- TiBi2S6 (space group Fdd2), -0.75% biaxial strain in the (001) plane: GGA-PBE longest distance from Bi to its first shell of neighbours 2.719 Å, strain normal to the (001) plane 0.364 %
- tetragonal CaHfO₂S (space group P4/mmm, #123): SevenNet-l3i5 (machine-learned potential) shear modulus (Hill average) 63.20 GPa, Young's modulus (Hill average) 159.9 GPa, elastic constant C11 344.8 GPa, elastic constant C12 84.78 GPa, elastic constant C13 36.17 GPa, elastic constant C33 135.2 GPa
- hexagonal TiSiC₂ (space group P6₃mc, #186), +1.6% (11-20) biaxial strain: GGA-PBE volume 12 Å³ per atom
- rhombohedral NaV₃Fe₂O₈ (space group R3m, #160): r²SCAN largest spin moment on one atom 4.100 μB
- rhombohedral LiMg₂Co₃O₈ (space group R3m, #160): GGA-PBEsol density 4.502 g/cm³, mean distance to the nearest neighbour 1.889 Å, lattice constant a 5.699 Å, lattice constant c 14.17 Å, mean distance from the Co site to its 6 nearest neighbours 1.884 Å
- cubic VNiSi (space group F-43m, #216), in the TaNiSi lattice: GGA-PBEsol density of states within about 0.2 eV of the Fermi level 1.400 states/eV per atom, mean Fermi velocity 1.189 10⁵ m/s, spin polarisation near the Fermi level 87.71 %, shear modulus (Hill average) 63.49 GPa, Young's modulus (Hill average) 160.4 GPa, elastic constant C11 175.8 GPa
- tetragonal ordered Ge₀.₅Si₀.₅O₂ (space group P-42₁m, #113), under 2.5 GPa: PBE0@PBE computed smallest direct gap 5.993 eV
- trigonal TiSi₅C₆ (space group P3m1, #156): GGA-PBE volume 11 Å³ per atom
- rhombohedral Ti₂RuFeO₆ (space group R3, #146): PET-OMat-S (machine-learned potential) (remark: doubtful: it relaxed to a cell whose proportions differ from the given one's by over 8%; without LO-TO splitting) highest zone-center phonon frequency 633 cm⁻¹
- monoclinic Au (space group C2/m, #12): WC density of states within about 0.2 eV of the Fermi level 0.290 states/eV per atom, mean Fermi velocity 12.57 10⁵ m/s
- orthorhombic HGaO₂ (space group Pnnm, #58): DFT-LDA (remark: doubtful: it includes the strain energy of another functional's geometry) formation energy -1.9 eV per atom [experiment: HGaO2 (Pnma): formation enthalpy -705.1 kJ/mol (powder, from solubility measurements and heat-capacity entropy)]
- tetragonal In₂GaSbAs₄ (space group I-4, #82): PBE+D3(BJ) density of states within about 0.2 eV of the Fermi level 0.260 states/eV per atom
- tetragonal ordered W₀.₅Mo₀.₅O₃ (space group P4mm, #99): PET-OMat-S (machine-learned potential) lowest optical phonon at the zone centre (negative if imaginary) -128.9 cm⁻¹
- orthorhombic PdAuSn₈ (space group C222, #21), -1.6% uniaxial strain parallel to [010]: MACE-MPA-0 (machine-learned potential) energy relative to the unstrained cell 0.862 meV/atom, uniaxial stress, positive in tension -0.679 GPa
- AlGaN2 (space group P3m1): GW (G0W0 from PBE) computed smallest direct gap 3.835 eV
- cubic K₂PtBr₆ (space group Fm-3m, #225), sheared by +2.4% between the [110] and [001] axes: r²SCAN mean electron effective mass 0.47 electron masses
- tetragonal HfSnO₄ (space group I4₁md, #109): HSE computed smallest direct gap 3.732 eV
- Ga5AlSb6 (space group Cm): rSCAN (remark: doubtful: it includes the strain energy of another functional's geometry) formation energy -0.2 eV per atom
- orthorhombic AlB₃N₄ (space group Imm2, #44), under 1 GPa: PBE+D3(BJ) volume 10 Å³ per atom
- tetragonal Sr₂ZrSnO₆ (space group P4/mmm, #123): AM05 volume 14 Å³ per atom
- trigonal CdZn₂Se₃ (space group P3m1, #156), +1.5% uniaxial strain parallel to [11-20]: GGA-PBE mean electron effective mass 0.08 electron masses
- orthorhombic LuSc₂F₉ (space group Cmmm, #65): GGA-PBEsol (remark: without LO-TO splitting) highest zone-center phonon frequency 622 cm⁻¹
- monoclinic As₂SiWO₈ (space group Pm, #6), in the Sb₂SiWO₈ lattice: PBE0@PBE computed band gap 4.4 eV
- monoclinic W₃MoSe₅Te₃ (space group Pm, #6), sheared by +3.6% between the [010] and [001] axes: PBE+D3(BJ) mean distance to the nearest neighbour 2.578 Å, shortest distance from Te to its first shell of neighbours 2.696 Å, longest distance from Te to its first shell of neighbours 2.713 Å